Calculated properties

* In₂Ga₄PBi₅ (space group No. 156): GGA-PBEsol K_0 43 GPa
* Au₅Ge (space group No. 12): BLYP (remark: doubtful: it relaxed to a cell whose proportions differ from the given one's by over 8%) mean atomic volume 19 Å^3/atom
* HfRuNiSi₂ (space group No. 119): GAM E_form -0.9 eV atom⁻¹
* Ag₃SiF₇ (space group No. 8): WC calculated minimum direct band gap 1.380 eV
* BaAgAl (space group No. 129): WC mean atomic volume 28 Å^3/atom
* dicobalt carbide (Co₂C) (space group No. 58): GGA-PBEsol volumetric mass density 8.184 g/cc, mean nearest-neighbor separation 1.877 Å, length of lattice vector a 4.300 Å, b 4.316 Å, unit cell dimension c 2.840 Å, mean distance d_avg of the 3 nearest atoms from the Co site 1.877 Å; vs experiment: density 7.67 g/cm³ (X-ray density), a = 4.447, b = 4.371, c = 2.897 Å (X-ray powder diffraction, on the paper's own axes)
* ordered AgI₀.₅Cl₀.₅ (space group No. 123): GW (G0W0 from HSE06) calculated electronic band gap 2.1 eV
* Rh₄Fe (space group No. 87): r²SCAN (remark: not the ground state) E_form -0.1 eV atom⁻¹
* Y₂NaAgS₄ (space group No. 6): GGA-PBEsol mean atomic volume 23 Å^3/atom
* In₂Ga₅P₇ (space group No. 160): DFT-LDA (remark: doubtful: it includes the strain energy of another functional's geometry) E_form -0.3 eV atom⁻¹
* CsI (space group Fm-3m): r²SCAN K_0 10 GPa; vs experiment: CsI (phase not stated): bulk modulus 12.6 GPa (298 K, adiabatic, from single-crystal elastic constants, ultrasonic)
* Hf₅Au (space group No. 123): r²SCAN density of states N(E) averaged over approximately E_F ± 0.2 eV 0.959 states/eV per atom
* MoCoRh₅Ge (space group No. 47): GGA-PBEsol K_0 274 GPa
* ordered Ca₂SnTe₀.₅Se₂.₅ (space group No. 12): DFT-LDA (remark: doubtful: it includes the strain energy of another functional's geometry) mixing energy relative to Ca₂SnTe₃ and Ca₂SnSe₃ in the P3̄m1 structure 24.11 meV atom⁻¹
* Si3Ge7 (space group R3m), -1% biaxial strain in the (0001) plane: r²SCAN min. optical phonon freq. at Γ (imag. as negative) 52.08 cm^-1
* CaLaAuCu (space group No. 156), on the lattice of CaLaIrCu: r²SCAN ρ_0λ within the basal plane 13.97 10⁻¹⁶ Ω m², (ρλ)_c 18.03 10⁻¹⁶ Ω m²
* CsNaS (space group No. 129): GGA-PBEsol (remark: without LO-TO splitting) top zone-centre optical mode 217 cm^-1
* TiCo₂Ni (space group No. 123): r²SCAN+SOC (remark: doubtful) calculated electronic band gap 0.0 eV
* VFe₄AlSi₂ (space group No. 166), -1.5% biaxial strain in the (10-10) plane: SevenNet-l3i5 (machine-learned potential) (remark: without LO-TO splitting) top zone-centre optical mode 373 cm^-1
* PdAu₄Sn (space group No. 12), +0.75% biaxial strain in the (010) plane: HSE calculated electronic band gap 0.0 eV
* rutile-type ZrO2 (space group P42/mnm), at 4 GPa: r²SCAN (remark: without LO-TO splitting) top zone-centre optical mode 800 cm^-1; vs experiment: ZrO2 (monoclinic, P21/c) at ambient pressure: highest zone-centre phonon 753 cm⁻¹ (powder, Raman spectroscopy)
* lead diselenide (PbSe₂) (space group No. 136): PET-OMat-S (machine-learned potential) (remark: without LO-TO splitting) top zone-centre optical mode 156 cm^-1
* Ga₄Al₃NP₆ (space group No. 160): r²SCAN+rVV10 E_form -0.5 eV atom⁻¹
* Ta3W2Mo (space group Cmmm): HSE K_0 256 GPa
* Cs₃RbAu₂HCl (space group No. 6): r²SCAN E_form -0.8 eV atom⁻¹
* TaTiRu₁₀ (space group No. 44): r²SCAN+D3(BJ)-ATM+SOC (remark: doubtful: it includes the strain energy of another functional's geometry) mixing energy relative to TaRu₅ and TiRu₅ in the P6̄2m structure 2.716 meV atom⁻¹
* ordered Mg₀.₂Cd₀.₈S₀.₄Se₀.₆ (space group No. 160): GGA-PBEsol mean atomic volume 26 Å^3/atom
* Ba3CdN2O (space group P4/mmm): HSE min. optical phonon freq. at Γ (imag. as negative) 31.09 cm^-1
* NbMo₃CN (space group No. 44): r²SCAN density of states N(E) averaged over approximately E_F ± 0.2 eV 0.387 states/eV per atom, direction-averaged Drude plasma frequency 3.290 eV, ρ_0λ averaged over transport directions 18.94 10⁻¹⁶ Ω m²
* B3PAsSb (space group P3m1): HSE calculated electronic band gap 1.1 eV
* ordered Mg₀.₅Cd₀.₂₅Zn₀.₂₅O (space group No. 115), +0.5% uniaxial strain along [001]: BLYP elastic strain energy 0.044 meV atom⁻¹, uniaxial stress (+ tensile, − compressive) 0.276 GPa
* Hf₃Nb₅Ru₄ (space group No. 139), +2% uniaxial strain along [001]: DFT-LDA density of states N(E) averaged over approximately E_F ± 0.4 eV 0.830 states/eV per atom